According to HSE06@PBE, In3GaSe4 [Pm] (-1.2% uniaxial strain along [100]) has a calculated smallest direct gap of 1.039 eV.

At the HSE06 level, zinc germanium dinitride [P3m1] shows a calculated smallest direct gap of 0.456 eV. Experimentally, ZnGeN2 (Pna21) has a band gap of 3.2 eV.

At the PBEsol level, MgZn2O3 [Imm2] shows a calculated smallest direct gap of 1.349 eV. Experiment gives MgZn2O3 (alloy, P63mc) a band gap of 3.99 eV (film, optical transmission).

At the HSE06 level, ScAl3N4 [P3m1] shows a calculated smallest direct gap of 4.305 eV.

According to r2SCAN, BaSrHfZrO6 [Pmmm] has a calculated smallest direct gap of 4.061 eV.

At the HSE06@PBE level, B2AlSb3 [I-4m2] shows a calculated smallest direct gap of 0.824 eV.

According to HSE06@PBE, an atomically thin sheet of Hf3S5Te has a calculated smallest direct gap of 2.356 eV.

According to HSE06@PBE, hexagonal boron nitride (-1% (0001) biaxial strain) has a calculated smallest direct gap of 4.925 eV. Experimentally, BN (hexagonal (layered), P63/mmc) has a smallest direct gap of 6.42 eV (film, 300 K, photocurrent excitation spectroscopy).

According to GW (G₀W₀@PBE), HfZrNi2Sn2 [R3m] has a calculated smallest direct gap of 1.156 eV.

According to HSE03, Ge3Si3N8 [C2] has a calculated smallest direct gap of 4.361 eV.

According to GW (G₀W₀@PBEsol), InAlN2 [P3m1] has a calculated smallest direct gap of 1.775 eV. As measured, Al0.5In0.5N (alloy, wurtzite, P63mc) has an optical gap of 2.56 eV (film, sputtered on sapphire, degenerate n-type 10^20-10^21 cm-3, Burstein-Moss shifted).

According to AM05, MgCdGa4O8 [F-43m] (+2% uniaxial strain parallel to [110]) has a calculated smallest direct gap of 2.255 eV.